DFT results

formula; symmetry; theory; remark; result; observed
rhombohedral MnFeO3; R3; r²SCAN+U; -; "largest atomic magnetic moment 4.06 μ_B; spontaneous magnetization 0.23 T; energy of the lowest non-ferromagnetic order relative to the ferromagnetic state -115 meV per magnetic atom"; -
MnO(OH)2; Ama2; r²SCAN+U; -; "largest atomic magnetic moment 2.54 μ_B; spontaneous magnetization 0.00 T; energy of the lowest non-ferromagnetic order relative to the ferromagnetic state -22 meV per magnetic atom"; -
Cs5BiCrO3; Cmcm; r²SCAN; -; "largest atomic magnetic moment 1.37 μ_B; spontaneous magnetization 0.00 T; energy of the lowest non-ferromagnetic order relative to the ferromagnetic state -94 meV per magnetic atom"; -
cubic Cs2AgGdBr6; Fm-3m; r²SCAN; the magnetic order is undecided; "largest atomic magnetic moment 6.97 μ_B; spontaneous magnetization 0.23 T; energy of the lowest non-ferromagnetic order relative to the ferromagnetic state 0.0 meV per magnetic atom"; -
hexagonal TaCo3; P6_3/mmc; r²SCAN; the magnetic order is undecided; "largest atomic magnetic moment 0.85 μ_B; magnitude of the spin polarisation P at the Fermi energy 90 %"; -
rhombohedral La2N; R-3m; r²SCAN; -; "largest atomic magnetic moment 0.09 μ_B; spontaneous magnetization 0.11 T; magnitude of the spin polarisation P at the Fermi energy 28 %; energy of the lowest non-ferromagnetic order relative to the ferromagnetic state 39.4 meV per magnetic atom"; -
hexagonal URhSn; P-62m; r²SCAN; the magnetic order is undecided; "largest atomic magnetic moment 2.31 μ_B; spontaneous magnetization 0.00 T; magnitude of the spin polarisation P at the Fermi energy 0.0 %; energy of the lowest non-ferromagnetic order relative to the ferromagnetic state -3 meV per magnetic atom"; ordered moment = 2.1 μB (for U, by neutron scattering)
triclinic Li4Fe5MoO10; P-1; r²SCAN+U; the magnetic order is undecided; "largest atomic magnetic moment 3.94 μ_B; spontaneous magnetization 0.00 T; energy of the lowest non-ferromagnetic order relative to the ferromagnetic state -37 meV per magnetic atom"; -
CaMo3N6; P63/mcm; r²SCAN+rVV10; -; "largest atomic magnetic moment 0.19 μ_B; spontaneous magnetization 0.15 T; magnitude of the spin polarisation P at the Fermi energy 61 %; energy of the lowest non-ferromagnetic order relative to the ferromagnetic state 6 meV per magnetic atom"; -
monoclinic ScCr2F7; C2/m; r²SCAN+U; -; "largest atomic magnetic moment 2.95 μ_B; spontaneous magnetization 0.00 T; energy of the lowest non-ferromagnetic order relative to the ferromagnetic state -100 meV per magnetic atom"; -
tetragonal KMnF3; I4/mcm; r²SCAN; -; "largest atomic magnetic moment 4.20 μ_B; spontaneous magnetization 0.00 T; energy of the lowest non-ferromagnetic order relative to the ferromagnetic state -48 meV per magnetic atom"; KMnF3 (Pnma): ordered moment = 4.8 μB (for Mn, give or take 0.2, at 10 K, by neutron diffraction, on a powder)
rhombohedral MgNiFe2O6; R-3; r²SCAN+rVV10; -; "largest atomic magnetic moment 3.69 μ_B; spontaneous magnetization 0.00 T; energy of the lowest non-ferromagnetic order relative to the ferromagnetic state -238 meV per magnetic atom"; -
tetragonal GdIn; P4/mmm; r²SCAN; -; "largest atomic magnetic moment 7.42 μ_B; spontaneous magnetization 0.00 T; magnitude of the spin polarisation P at the Fermi energy 0.0 %; energy of the lowest non-ferromagnetic order relative to the ferromagnetic state -26 meV per magnetic atom"; -
tetragonal Gd2Cu2In; P4/mbm; r²SCAN; -; "largest atomic magnetic moment 7.18 μ_B; spontaneous magnetization 1.65 T; magnitude of the spin polarisation P at the Fermi energy 4 %; energy of the lowest non-ferromagnetic order relative to the ferromagnetic state 17 meV per magnetic atom"; ordered moment = 7 μB (for Gd, 2 K, saturation magnetisation per Gd)
tetragonal Li2GdGaSe4; I-42m; r²SCAN+rVV10; -; "largest atomic magnetic moment 7.02 μ_B; spontaneous magnetization 0.00 T; energy of the lowest non-ferromagnetic order relative to the ferromagnetic state -4 meV per magnetic atom"; -
Mn4Fe2Si3; Amm2; r²SCAN; -; "largest atomic magnetic moment 3.21 μ_B; spontaneous magnetization 1.68 T; magnitude of the spin polarisation P at the Fermi energy 61 %; energy of the lowest non-ferromagnetic order relative to the ferromagnetic state 34 meV per magnetic atom"; -
hexagonal VS; P6_3/mmc; r²SCAN; -; "largest atomic magnetic moment 2.22 μ_B; spontaneous magnetization 0.00 T"; -
Y2Fe3Os; R-3m; GGA-PBE; -; "largest atomic magnetic moment 2.07 μ_B; spontaneous magnetization 0.63 T; magnitude of the spin polarisation P at the Fermi energy 5 %; energy of the lowest non-ferromagnetic order relative to the ferromagnetic state 40 meV per magnetic atom"; -
Li5FeN2; P6/mmm; r²SCAN; -; "largest atomic magnetic moment 2.56 μ_B; spontaneous magnetization 0.00 T; magnitude of the spin polarisation P at the Fermi energy 0.0 %; energy of the lowest non-ferromagnetic order relative to the ferromagnetic state -35 meV per magnetic atom"; -
orthorhombic NaTlCrCl4; Pmmm; r²SCAN; -; "largest atomic magnetic moment 3.35 μ_B; spontaneous magnetization 0.00 T; energy of the lowest non-ferromagnetic order relative to the ferromagnetic state -14 meV per magnetic atom"; -
monoclinic Mo2TeBr5; C2/m; r²SCAN+D4; -; "largest atomic magnetic moment 2.11 μ_B; spontaneous magnetization 0.00 T; energy of the lowest non-ferromagnetic order relative to the ferromagnetic state -42 meV per magnetic atom"; -
CrNiRh; Imma; r²SCAN; -; "largest atomic magnetic moment 2.77 μ_B; spontaneous magnetization 0.00 T; magnitude of the spin polarisation P at the Fermi energy 0.0 %; energy of the lowest non-ferromagnetic order relative to the ferromagnetic state -193 meV per magnetic atom"; -
orthorhombic TiVNi2Si2; Pmn2_1; r²SCAN; -; "largest atomic magnetic moment 0.89 μ_B; spontaneous magnetization 0.15 T; magnitude of the spin polarisation P at the Fermi energy 58 %; energy of the lowest non-ferromagnetic order relative to the ferromagnetic state 4 meV per magnetic atom"; -
MnB2O4; C2/c; r²SCAN+U+rVV10; -; "largest atomic magnetic moment 4.23 μ_B; spontaneous magnetization 0.00 T; energy of the lowest non-ferromagnetic order relative to the ferromagnetic state -30 meV per magnetic atom"; -